First-principles data

Crystal & Symmetry & Functional & Average volume per atom [A^3/atom] & experiment \\
\hline
rhombohedral Cs$_5$CuSb$_2$ & R-3m, no. 166 & PET-MAD-S 1.6 (machine-learned potential) & 43.7 & - \\
hexagonal CsZnAs & P-6m2, no. 187 & r²SCAN & 30.7 & - \\
tetragonal Co$_8$Fe$_4$Si$_3$Ge & P4/mmm, no. 123 & r²SCAN & 11.1 & - \\
triclinic CuInSeS & P1, no. 1 & HSE06 & 23.2 & - \\
Ga5BN6 & P-62m & r²SCAN+rVV10 & 12.4 & - \\
orthorhombic Ti$_3$SiO$_8$ & Immm, no. 71 & MACE-MPA-0 (machine-learned potential) & 9.9 & - \\
alpha-gallium oxide & R-3c, no. 167 & PBEsol & 9.7 & Ga2O3 (C2/m): volume 10.44 Å³/atom (273 K, diffraction) \\
orthorhombic TaW$_3$Mo$_4$ & Immm, no. 71 & PET-MAD-S 1.6 (machine-learned potential) & 16.1 & - \\